Calculations on Pt2Si (P-62m) with r2SCAN meta-GGA yield a V/N of 15 Å^3/atom. In experiments on Pt2Si (I4/mmm), the volume is 15.49 Å³/atom (diffraction). With rev-vdW-DF2, we obtain for triclinic AsTeSe₂ (P1, No. 1) a V/N of 30 Å^3/atom. With r²SCAN+U, we obtain for orthorhombic ScVO₃ (Ibca, No. 73) a V/N of 11 Å^3/atom. With r²SCAN+rVV10, we obtain for Sc3AsTe2 (C2/m) a V/N of 24 Å^3/atom.